## pyrochlore Lu2V2O7 (Fd-3m)
r2SCAN meta-GGA results
bulk modulus B: 219 GPa

## Cd3Th (P6_3/mmc, No. 194)
r2SCAN meta-GGA results
bulk modulus B: 73 GPa

## SrSb2 (P21/m)
r2SCAN+rVV10 results
bulk modulus B: 37 GPa

## BiCo6Y12 (Im-3, No. 204)
r2SCAN meta-GGA results
bulk modulus B: 55 GPa

## wurtzite-derived Mg2PN3
r2SCAN meta-GGA results
bulk modulus B: 162 GPa

## Sc6AsSe5 (C2/m)
r2SCAN meta-GGA results
bulk modulus B: 84 GPa

## Y3GeN (P4/mbm)
DFT (PBEsol) results
bulk modulus B: 99 GPa

## Ge2Te3 (P1, No. 1)
r2SCAN+D4 results
bulk modulus B: 11 GPa

## C54 TiSi2
DFT (PBEsol) results
bulk modulus B: 153 GPa
measured: bulk modulus 148.9 GPa (single crystal, Hill average of Nakamura's measured elastic constants)

## CuLaSe2 (P2_1/c, No. 14)
r2SCAN meta-GGA results
bulk modulus B: 63 GPa

## infinite-layer FeSrO2
r2SCAN+U results
bulk modulus B: 116 GPa

## NaSi (C2/c, No. 15)
r2SCAN meta-GGA results
bulk modulus B: 21 GPa
measured: bulk modulus 24 GPa (powder, Murnaghan equation of state)